First-principles data

Task: estimate the PBEsol result for tetragonal GeSi<sub>9</sub> (I-4m2) (+1.6% strain applied along the [100] axis).
Answer: unit cell dimension c 27.05 Å, density 2.638 g/cm^3, mean distance to the closest neighbouring atom 2.361 Å, shortest bond length from Ge to its first coordination sphere 2.388 Å, longest center-to-vertex distance in the Ge coordination polyhedron 2.399 Å and average Poisson strain -0.349 %

Q: What does PBE give for tetragonal Hf<sub>4</sub>Zr<sub>3</sub>C<sub>3</sub>N<sub>4</sub> (I4mm) (-2% strain applied along the [100] axis)?
A: The unit cell dimension c is 32.41 Å, the density is 10.55 g/cm^3, the mean distance to the closest neighbouring atom is 2.283 Å, the shortest bond length from C to its first coordination sphere is 2.267 Å, the longest center-to-vertex distance in the C coordination polyhedron is 2.327 Å and the average Poisson strain is 0.455 %.

Task: estimate the PBE result for hcp Fe (P63/mmc) (-1.5% uniaxial strain along [11-20]) (remark: doubtful).
Answer: unit cell dimension c 3.896 Å, density 9.200 g/cm^3, mean distance to the closest neighbouring atom 2.404 Å, shortest bond length from Fe to its first coordination sphere 2.404 Å, longest center-to-vertex distance in the Fe coordination polyhedron 2.456 Å and average Poisson strain 0.336 %
When unstrained Fe (cubic) is measured, the density is 7.86 g/cm³ (293 K).

Task: estimate the PBE result for orthorhombic platinum cadmium tin antimonide (Pt<sub>3</sub>Cd<sub>3</sub>SnSb) (Pmm2) (remark: doubtful).
Answer: unit cell dimension c 5.948 Å and average distance from the Cd site to its 12 nearest neighbors 3.273 Å

Task: estimate the PBEsol result for tetragonal scandium aluminum gallium nitride (Sc<sub>4</sub>AlGaN<sub>6</sub>) (P4/nmm) ((100) plane strained biaxially by -0.75%).
Answer: unit cell dimension c 25.94 Å, density 4.785 g/cm^3, mean distance to the closest neighbouring atom 2.108 Å, shortest bond length from Sc to its first coordination sphere 2.096 Å, longest center-to-vertex distance in the Sc coordination polyhedron 2.288 Å and strain along the (100) plane normal 0.360 %

Task: estimate the PBEsol result for tetragonal BaO<sub>2</sub> (I4/mmm) (remark: doubtful).
Answer: unit cell dimension c 6.752 Å
Experimentally, BaO2 (I4/mmm) has a = 3.811, c = 6.822 Å (diffraction).

Task: estimate the PBE result for Ti4Co5Ni (P4/mmm) (+0.8% uniaxial strain along [100]).
Answer: unit cell dimension c 14.08 Å, density 7.105 g/cm^3, mean distance to the closest neighbouring atom 2.529 Å, shortest bond length from Co to its first coordination sphere 2.474 Å, longest center-to-vertex distance in the Co coordination polyhedron 3.026 Å and average Poisson strain -0.306 %

Q: What does PBEsol give for trigonal magnesium zinc oxide (MgZn<sub>3</sub>O<sub>4</sub>) (P3m1) ((10-10) plane strained biaxially by -0.5%)?
A: The unit cell dimension c is 20.64 Å, the density is 5.000 g/cm^3, the mean distance to the closest neighbouring atom is 1.970 Å, the shortest bond length from O to its first coordination sphere is 1.957 Å, the longest center-to-vertex distance in the O coordination polyhedron is 1.985 Å and the strain along the (10-10) plane normal is 0.549 %.

Task: estimate the PBE result for hexagonal RhCo<sub>4</sub>Ag intermetallic (P-6) ((10-10) plane strained biaxially by +3%).
Answer: unit cell dimension c 4.313 Å, density 9.367 g/cm^3, mean distance to the closest neighbouring atom 2.525 Å, shortest bond length from Rh to its first coordination sphere 2.558 Å, longest center-to-vertex distance in the Rh coordination polyhedron 2.715 Å and strain along the (10-10) plane normal -2.339 %

Q: What does PBEsol give for GaAl2P3 (I-4m2) (+2% biaxial strain in the (100) plane)?
A: The unit cell dimension c is 16.70 Å, the density is 2.864 g/cm^3, the mean distance to the closest neighbouring atom is 2.376 Å, the shortest bond length from Al to its first coordination sphere is 2.376 Å, the longest center-to-vertex distance in the Al coordination polyhedron is 2.401 Å and the strain along the (100) plane normal is -1.133 %.

Q: What does PBEsol give for C11b WSi<sub>2</sub> (-2% strain applied along the [100] axis)?
A: The unit cell dimension c is 7.840 Å, the density is 10.05 g/cm^3, the mean distance to the closest neighbouring atom is 2.597 Å, the shortest bond length from Si to its first coordination sphere is 2.597 Å, the longest center-to-vertex distance in the Si coordination polyhedron is 2.621 Å and the average Poisson strain is 0.400 %.
In the lab, unstrained WSi2 (C11, I4/mmm) shows a = 3.211, c = 7.868 Å. In the lab, unstrained WSi2 (C11b, I4/mmm) shows a density of 9870 kg/m³.

Task: estimate the PBE result for tetragonal IrCo<sub>2</sub>Al intermetallic (P4/mmm) (remark: doubtful).
Answer: unit cell dimension c 6.390 Å

Task: estimate the PBE result for BaPbTi2O6 (I4mm) (+2% biaxial strain in the (110) plane) (remark: doubtful).
Answer: unit cell dimension c 9.473 Å

Q: What does PBE give for CaCoO2 (P4/mmm) (+1.6% uniaxial strain along [100])?
A: The unit cell dimension c is 3.227 Å, the density is 4.591 g/cm^3, the mean distance to the closest neighbouring atom is 2.053 Å, the shortest bond length from Ca to its first coordination sphere is 2.487 Å, the longest center-to-vertex distance in the Ca coordination polyhedron is 2.523 Å and the average Poisson strain is -0.562 %.

Task: estimate the r2SCAN result for rhombohedral lithium manganese fluoride (LiMnF<sub>3</sub>) (R-3) ((11-20) plane strained biaxially by -0.5%).
Answer: unit cell dimension c 13.81 Å, density 3.627 g/cm^3, mean distance to the closest neighbouring atom 1.989 Å, shortest bond length from Li to its first coordination sphere 1.967 Å, longest center-to-vertex distance in the Li coordination polyhedron 2.136 Å and strain along the (11-20) plane normal 0.518 %

Q: What does PBEsol give for VNbO4 (I-4m2) (+1% biaxial strain in the (100) plane)?
A: The unit cell dimension c is 9.731 Å, the density is 4.761 g/cm^3, the mean distance to the closest neighbouring atom is 1.967 Å, the shortest bond length from O to its first coordination sphere is 1.960 Å, the longest center-to-vertex distance in the O coordination polyhedron is 2.038 Å and the strain along the (100) plane normal is -0.903 %.